Calculated properties

| Crystal | Symmetry | System | Functional | Remark | Result | expt. |
|---|---|---|---|---|---|---|
| MnFe3 | Pmma | uniaxial strain ε = +1.5% along [100] | HSE06 | - | DOS within ~0.2 eV of EF 0.360 states/eV per atom; electron spin polarization in an energy window around EF -46.59 %; maximum local spin moment 3.584 μB | - |
| NiGe2 (nickel digermanide) | Cmce | shear strain of +0.75% between the [100] and [010] directions | r2SCAN | - | mean nearest-neighbour distance 2.480 Å; shortest bond length from Ge to its first coordination sphere 2.476 Å; first-shell Ge bond distance (max.) 3.062 Å | - |
| B20 PtAl | P213 | ε = +1.5% along [110], all other strain components zero | HSEsol | - | computed VBM–CBM gap 0.00 eV | unstrained PtAl (P213): band gap = 0 eV (a metal, no gap) |
| TaCoNiAl5 | Pmm2 | at the lattice parameters of TaNbNiAl5 | HSE06 | - | θD from the mean sound velocity 402.8 K | - |
| CoPt3 | Cmmm | - | PET-OMat-S (machine-learned potential) | without LO-TO splitting | maximum zone-center phonon frequency (no LO-TO splitting) 209 1/cm | - |
| K3AlF6 (potassium hexafluoroaluminate) | R-3 | - | G0W0+BSE | - | binding energy Eb of the lowest-energy direct exciton 1.800 eV; energy of the lowest optically active exciton 9.049 eV; RI at 589 nm (incl. excitons) 1.395 | K3AlF6 (I41/a): refractive index = 1.377 (at 589 nm) |
| ordered Sn0.1Ge0.3Si0.6 | R3m | - | MACE-MPA-0 (machine-learned potential) | - | V/N 22.6 Å³/atom | - |
| KAuCdTe2 | P2/c | - | r2SCAN | - | density ρ 5.732 g/cm³; mean nearest-neighbour distance 2.830 Å; a 7.529 Å; b 6.170 Å; c-axis lattice parameter 7.795 Å; angle β between the conventional lattice vectors a and c 105.0 deg | - |
| MnRu2Sb | Fm-3m | - | PBEsol | - | ΔEf -0.07 eV per atom | - |
| Ag (silver) | Im-3m | - | SCAN+rVV10 | - | computed VBM–CBM gap 0.00 eV | Ag (phase not stated): band gap = 0 eV (a metal, no gap) |
| CeZnIn | P63/mmc | +2.25% equibiaxial strain in (11-20), other strain components zero | PBEsol | doubtful | DOS within ~0.2 eV of EF 2.462 states/eV per atom; elastic strain energy 9.770 meV/atom | - |
| V2Ir3Zn | P4/mmm | - | rSCAN | - | computed VBM–CBM gap 0.00 eV | - |